First-principles data

When NbCu₂KS₄ in P2 is calculated with r2SCAN+rVV10, the lowest zone-centre optical mode frequency is 87 1/cm and the maximum zone-center phonon frequency with LO-TO splitting is 456 1/cm.

When HgTe2O5 in Pbcn is calculated with DFT (r2SCAN), the magnetization M is 0.00 μ_B/atom.

We ran DFT (PBEsol) on pyrite FeS2 in Pa-3 and found that its ρ_calc is 5.28 g/cm^3. As measured, it has a density of 4.9 g/cm³ (pyrite, mean specific gravity of gem material).

When Ag4SiO4 in P42/n is calculated with DFT (r2SCAN), the m*_DOS,e is 0.85 m0, the m*_e along the lightest axis is 0.74 m0, the maximum directional electron effective mass is 1.18 m0, the energy separation to the next conduction band at the CBM is 0.86 eV, the valence-band DOS effective mass is 2.07 m0 and the lowest hole effective mass in any crystal direction is 1.21 m0.

When Y₂C electride in R3̄m is calculated with DFT (r2SCAN), the width of the photon-energy range with indefinite permittivity is 0.00 eV, the CIELAB chroma is 9, the L* is 65, the CIELAB a* is 2, the b* value is 8 and the minimum plasma frequency over polarization directions is 1.69 eV.

We ran DFT (PBEsol) on ZnZrHfN in Cmcm and found that its bulk resistivity at room temperature is 57.2 uOhm cm.

We ran DFT (PBEsol) on InAg₂La in Fm3̄m (compare: mixture) and found that its volume V from the PBE functional revised for solids (PBEsol) is 22.45 A^3/atom and its formation energy calculated with the PBEsol functional is -0.375 eV atom⁻¹. Experiment gives InAg2La (Fm-3m) a volume of 22.90 Å³/atom (diffraction).

When Mg₂CaN₂ in P3̄m1 is calculated with DFT (r2SCAN), the formation energy is -0.98 eV atom⁻¹.

We ran r2SCAN+rVV10, from the optical spectrum on ZrSCl in Pmmn and found that its free-carrier plasma frequency ω_p is 4.14 eV.

We ran r2SCAN+rVV10 on AgBa₂O₂Cl in R3̄m and found that its ρ_calc is 4.87 g/cm^3, its energy relative to competing phases is 22 meV atom⁻¹ and its atomisation energy per atom is 4.72 eV atom⁻¹.

When LaPaN2Se in Amm2 is calculated with r2SCAN+rVV10, the formation energy is -2.11 eV atom⁻¹.

We ran DFT (r2SCAN) on InRhRb₂H₆ in Fm3̄m and found that its magnetization M is 0.00 μ_B/atom.

We ran DFT (PBEsol) on LiCsBr₂ in P4/nmm and found that its magnitude ratio of negative to positive mode contributions to the CTE at 300 K (PBEsol) is 0.0 % and its adiabatic dT/dP at T = 300 K (DFT-PBEsol) is 35.2 K/GPa.

When Ba₂CsBr₄Cl in I4/mcm is calculated with r2SCAN+rVV10, the magnetization M is 0.00 μ_B/atom.

When rhombohedral LaAlO3 in R-3c is calculated with DFT (r2SCAN), the clamped-ion dielectric permittivity ε(∞) is 4.40, the lowest zone-centre optical mode frequency is 33 1/cm, the maximum zone-center phonon frequency with LO-TO splitting is 767 1/cm and the mean infrared-active phonon frequency is 190 1/cm. Measurements on it find an electronic permittivity of 4.51 (perovskite, single crystal, FTIR reflectivity with factorized TO-LO fit).

When NiSc in Pm3̄m is calculated with DFT (PBE), the ρ_calc is 5.41 g/cm^3, the energy relative to competing phases is -60 meV atom⁻¹, the atomisation energy per atom is 4.95 eV atom⁻¹ and the DOS at E_F is 0.70 per eV per atom.

We ran DFT (r2SCAN) on Cs4Cu2PdS6 in C2/m and found that its ρ_calc is 3.70 g/cm^3, its energy relative to competing phases is 45 meV atom⁻¹ and its atomisation energy per atom is 3.34 eV atom⁻¹.

We ran PBEsol with the coupling to phonons on Pd2AgH2 in P3m1 and found that its linear specific heat coefficient is 4.14 mJ/(mol K²).

When Hg₂AsCl in Pmma is calculated with r2SCAN+D4, the formation energy is -0.36 eV atom⁻¹.

We ran hybrid DFT (HSE06) on alpha-TaBiO₄ and found that its calculated direct band gap is 4.50 eV. Measurements on TaBiO4 (P-1) find a band gap of 2.77 eV (powder, UV-visible diffuse reflectance).

When CdAg₂CaCl₆ in R3̄ is calculated with r2SCAN+rVV10, the magnetization M is 0.00 μ_B/atom.

We ran DFT (r2SCAN) on GaS in C2/m and found that its clamped-ion dielectric permittivity ε(∞) is 6.03. Experiment gives GaS (P63/mmc) an electronic permittivity of 7.2 (in the basal plane, at 295 K, by far-infrared transmission, on a single crystal).

We ran DFT (r2SCAN) on Be₂LiBS₄ in Pmn2₁ and found that its calculated E_gap is 3.58 eV.

When InAl₃B₄O₁₂ in R32 is calculated with DD-r2SCANH with spin-orbit coupling, the calculated E_gap is 6.67 eV.